Simulation summary

Compound & Symmetry & Case & experiment & Theory & Remark & Result \\
\hline
HfTi2Cr2N5 & R3m & +0.8% biaxial strain in the (0001) plane & - & PBEsol & - & density of states within about 0.2 eV of the Fermi energy 0.416 states/eV per atom; spin polarization near the Fermi level 8.39 %; maximum local spin moment 2.196 μ_B; ΔE vs. the undeformed cell 1.911 meV atom⁻¹; half-trace of the in-plane stress tensor (compression negative) 4.186 GPa \\
Cu4Ge & P4/nbm & - & - & HSEsol & doubtful & density of states within about 0.2 eV of the Fermi energy 0.193 states/eV per atom \\
RuNi₂Al₃ & P-3m1, trigonal & +1.5% (11-20) biaxial strain, out-of-plane dimension fixed & - & PBEsol & - & density of states within about 0.2 eV of the Fermi energy 0.525 states/eV per atom; ΔE vs. the undeformed cell 7.235 meV atom⁻¹; half-trace of the in-plane stress tensor (compression negative) 6.012 GPa \\
PtIrCu2Al2 & Fmm2 & - & - & r2SCAN+SOC & - & density of states within about 0.2 eV of the Fermi energy 0.468 states/eV per atom \\
Pt₃Al & Pmmn, orthorhombic & - & - & OFR2 & - & density of states within about 0.2 eV of the Fermi energy 0.842 states/eV per atom \\
Ti₃Cu₄ & I4/mmm, tetragonal & biaxial ε∥ = -2.4%, (001) plane & unstrained Ti3Cu4 (I4/mmm): ordered moment 0.17 μB (single crystal, for Ti, 5 K, single-crystal neutron diffraction) & r2SCAN & - & density of states within about 0.2 eV of the Fermi energy 0.407 states/eV per atom; spin polarization near the Fermi level -2.35 %; maximum local spin moment 0.432 μ_B; ΔE vs. the undeformed cell 11.20 meV atom⁻¹; half-trace of the in-plane stress tensor (compression negative) -4.923 GPa \\
CrRh₆Ag & P4/mmm, tetragonal & - & - & PBEsol+SOC & - & density of states within about 0.2 eV of the Fermi energy 1.061 states/eV per atom; maximum local spin moment 0.868 μ_B; maximum absolute local orbital moment 0.011 μ_B \\
RbPrSe2 & R-3m & +2.4% biaxial strain in the (10-10) plane & - & PBEsol & doubtful: the cells may be in different spin or electronic states, so their differences needn't come from the stated change & density of states within about 0.2 eV of the Fermi energy 1.603 states/eV per atom; mean magnitude of the group velocity on the Fermi surface 0.471 10⁵ m/s; ΔE vs. the undeformed cell -7.388 meV atom⁻¹ \\
Ca₃CuN₂O & P4/mmm, tetragonal & ε_[001] = +2%, uniaxial & - & LDA & - & density of states within about 0.2 eV of the Fermi energy 0.494 states/eV per atom; ΔE vs. the undeformed cell 4.130 meV atom⁻¹; stress along the uniaxial loading direction (positive for tension) 4.456 GPa \\
NiAuSn₈ & C222, orthorhombic & - & - & LAK & - & density of states within about 0.2 eV of the Fermi energy 0.347 states/eV per atom \\
PdCu₂Al₃ & P4/mmm, tetragonal & biaxial ε∥ = -1.6%, (001) plane & - & revTPSS & - & density of states within about 0.2 eV of the Fermi energy 0.215 states/eV per atom \\
WB₂ & R-3m, rhombohedral & - & - & LDA & - & density of states within about 0.2 eV of the Fermi energy 0.134 states/eV per atom \\